VAsBr, sheet
functional: MS2
net spin moment: 0.33 Bohr magnetons per atom

ordered In0.25Ga0.75Se0.75S0.25 (P3m1, No. 156), under an applied pressure of 2 GPa
functional: PET-OMat-S+D3(BJ) (machine-learned potential)
remark: without LO-TO splitting
highest optical phonon frequency at Γ: 321 1/cm

CoCu3Al8 (C2), +0.5% biaxial strain in the (001) plane
functional: PBEsol
average volume per atom: 14.2 A^3/atom

Ti3Ru2Al3 (Pmm2, No. 25)
functional: PET-OMat-S (machine-learned potential)
lowest Γ-point phonon frequency excluding acoustic modes (imaginary reported as negative): 53.64 1/cm

Cd3MnSe4 (Pmm2, No. 25)
functional: PBE
direction-averaged hole mass m_h (harmonic mean): 0.315 m₀
maximum local spin moment: 4.566 Bohr magnetons

Sr2ZrRuO6 (P4/mmm, No. 123)
functional: r²SCAN+rVV10
remark: not the ground state
spin polarization near E_F: -89.36 %

tetragonal AgI (P4/nmm, No. 129)
functional: r²SCAN+D3(BJ)
remark: without LO-TO splitting
highest optical phonon frequency at Γ: 122 1/cm
observed: AgI (P63mc): highest zone-centre phonon 112 cm⁻¹ (nanostructure, Raman scattering)

MgCuO2 (R-3m)
functional: PBE+U
mean density of states in a window of roughly ±0.2 eV centred on E_F: 0.753 states/eV per atom
Fermi velocity averaged over the Fermi surface: 1.431 10⁵ m/s
spin polarization near E_F: -100 %
maximum local spin moment: 0.587 Bohr magnetons

NbAg (P4/nmm, No. 129), -1% (001) biaxial strain
functional: MS2
mean density of states in a window of roughly ±0.2 eV centred on E_F: 0.784 states/eV per atom
Fermi velocity averaged over the Fermi surface: 4.098 10⁵ m/s

ordered MgSn0.5Si0.5O3 (R3, No. 146), +3.6% axial strain in the [0001] direction
functional: PBE
calculated direct band gap: 3.406 eV

Pb2AlNbO6 (Pmm2)
functional: SevenNet-l3i5 (machine-learned potential)
remark: without LO-TO splitting
highest optical phonon frequency at Γ: 678 1/cm

NaBiTi2O6 (R3, No. 146), uniaxial [0001] strain of +1.6%, laterally clamped
functional: PBEsol
elastic strain energy: 1.574 meV/atom
uniaxial tensile stress (negative in compression): 2.638 GPa

ordered Si0.375Ge0.625 (P-43m, No. 215), +0.5% (001) biaxial strain
functional: CHGNet 0.3.0 (machine-learned potential)
remark: without LO-TO splitting
highest optical phonon frequency at Γ: 230 1/cm

ZrVW (Imma), +2.4% biaxial strain in the (010) plane, other dimensions held
functional: PBEsol
mean density of states in a window of roughly ±0.2 eV centred on E_F: 1.335 states/eV per atom

SrTi2HfO6 (P4/mmm, No. 123)
functional: PBEsol
single-crystal elastic constant C33: 386.9 GPa
single-crystal elastic constant C44: 36.41 GPa

ordered TlGaSe0.5Te1.5 (Cmcm, No. 63)
functional: PBEsol
average volume per atom: 29.2 A^3/atom

PbSrZr2O6 (Amm2, No. 38)
functional: WC
remark: doubtful
electron band mass: 0.92 m₀

SnO2 (P3221, No. 154)
functional: HSE06@PBE
calculated direct band gap: 3.291 eV
observed: SnO2 (rutile, P42/mnm): band gap 3.5 eV

AgCaAlAs2 (Pmmm, No. 47)
functional: PBE+SOC
mean density of states in a window of roughly ±0.2 eV centred on E_F: 0.342 states/eV per atom

ordered In0.5Al0.5As0.5Sb0.5 (P3m1, No. 156), +0.75% (10-10) biaxial strain
functional: SevenNet-0 (machine-learned potential)
remark: without LO-TO splitting
highest optical phonon frequency at Γ: 296 1/cm

Rb2SiF6 (Fm-3m), +1% uniaxial strain along [111], other dimensions held
functional: PBEsol
remark: without LO-TO splitting
highest optical phonon frequency at Γ: 713 1/cm
observed: unstrained Rb2SiF6 (Fm-3m): highest zone-centre phonon 732 cm⁻¹ (powder, infrared absorption in Nujol mull)

GeC (P63/mmc)
functional: GFN1-xTB (tight binding)
remark: doubtful: it relaxed to a cell whose proportions differ from the given one's by over 8%
average volume per atom: 20.7 A^3/atom

ordered Sn0.5Ge0.5Se0.75Te0.25 (Pm, No. 6)
functional: rev-vdW-DF2
unit cell dimension a: 4.642 Å
cell parameter along the b axis: 4.088 Å
cell length c: 11.35 Å
density: 5.764 g/cm³
mean nearest-neighbour distance: 2.710 Å
conventional unit-cell parameter β: 90.28 deg

InSb (P4/mmm, No. 123)
functional: r2SCAN
mean density of states in a window of roughly ±0.2 eV centred on E_F: 0.492 states/eV per atom
Fermi velocity averaged over the Fermi surface: 9.894 10⁵ m/s